Calculated properties

K₃H₂F [#71], at 1.5 GPa / DFT-HSE06 (remark: without LO-TO splitting) / top optical phonon 750 cm-1
GaAl₃Sc₄O₁₂ [#2] / DFT-PBEsol / static permittivity 20.3
RuMoTaW [#99] / DFT-r2SCAN / resistivity times mean free path, ρλ (in the basal plane) 13.31 10⁻¹⁶ Ω m² / resistivity times mean free path, ρλ (along c) 17.53 10⁻¹⁶ Ω m²
MnPb₂O₃ [#71] / DFT-r2SCAN (remark: not the ground state) / density of states within about 0.2 eV of the Fermi level 0.157 states/eV per atom / spin polarisation near the Fermi level 18.43 % / largest spin moment on one atom 3.237 μB
LiRuF6 [P312], +2% biaxial strain in the (11-20) plane / CHGNet 0.3.0 (machine-learned potential) / lowest optical phonon at the zone centre (negative if imaginary) 76.86 cm⁻¹
zinc-blende BeSe, +0.5% biaxial strain in the (001) plane / DFT (LDA) (remark: without LO-TO splitting) / top optical phonon 518 cm-1; vs lab value: BeSe (F-43m): highest zone-centre phonon 501 cm⁻¹ (film, Raman scattering)
Ag₄SiGeSe₆ [#8] / DFT-r2SCAN / lowest optical phonon at the zone centre (negative if imaginary) 14.38 cm⁻¹
CuNi₂Mo [#123], on the lattice of MoPt2Cu / DFT-PBEsol / phonon-limited resistivity at 300 K 19.4 μΩ cm
Ga₂TeSe [#166], +3% shear strain between [11-20] and [1-100] / DFT (LDA) / density of states within about 0.2 eV of the Fermi level 0.400 states/eV per atom / mean Fermi velocity 9.486 10⁵ m/s
cadmoselite (CdSe) / DFT-r2SCAN / lowest optical phonon at the zone centre (negative if imaginary) 33.96 cm⁻¹ / mean lattice thermal conductivity at 300 K 8.228 W/(m K) / lattice thermal conductivity along the c axis at 300 K 8.646 W/(m K) / mean lattice thermal conductivity at 300 K with a single isotope of each element 8.447 W/(m K); vs lab value: thermal conductivity 0.09 W/(cm K), or 9 W/(m K) (wurtzite, 300 K), thermal conductivity 6.9 W/(m K) (hexagonal, single crystal, along c, undoped)
K2CaCdBiSb [I212121] / HISS / transverse speed of sound in a polycrystal 1.731 km/s / elastic Debye temperature 173.5 K
Zn₂AcPAs₂N₂ [#42] / DFT-PBEsol / calculated band gap 0.00 eV
W₃Se₂Te₄ [#187], -2.4% uniaxial strain along [0001] / rVV10 / calculated smallest direct gap 0.365 eV
AgZnCo₄Zr₄ [#12] / DFT-HSE06 (remark: doubtful: the cells may be in different spin or electronic states, so their differences needn't come from the stated change) / density of states within about 0.4 eV of the Fermi level 0.595 states/eV per atom / highest zone-centre vibration of the computed cell 244.3 cm⁻¹
AgAlSeTe [I212121] / TPSSh / calculated smallest direct gap 1.903 eV
SnSi3Ge6 [Cm], at 2 GPa / DFT-PBEsol / calculated smallest direct gap 0.499 eV
Hg₂GeSiAs₄ [#82] / rev-vdW-DF2 (remark: without LO-TO splitting) / top optical phonon 346 cm-1
Ca2MoO5 [C2], at 3 GPa / DFT-HSE06 / lowest optical phonon at the zone centre (negative if imaginary) 166.1 cm⁻¹
AlN [#216], -2% uniaxial strain along [110] / r2SCAN+rVV10 / volume 10.3 Å³/atom; vs lab value: unstrained AlN (P63mc): volume 10.43 Å³/atom (diffraction)
ZrHf₃Ge₄Sb₄ [#107], at 4 GPa / DFT-HSE06 / density of states within about 0.4 eV of the Fermi level 0.265 states/eV per atom
RhIrScMg [#216] / PET-OMAD-S (machine-learned potential) / volume 15.4 Å³/atom
Si5C3Ge2 [I-4m2], -0.8% biaxial strain in the (001) plane / DFT-PBEsol / density of states within about 0.2 eV of the Fermi level 0.185 states/eV per atom / mean in-plane stress, positive in tension -1.536 GPa
W₂TaNbSi₂ [#42], on the lattice of HfTaW2Si2 / AM05 / density of states within about 0.2 eV of the Fermi level 0.781 states/eV per atom
LaSbO4 [I41/a] / r2SCAN+D3(BJ) / volume 14.2 Å³/atom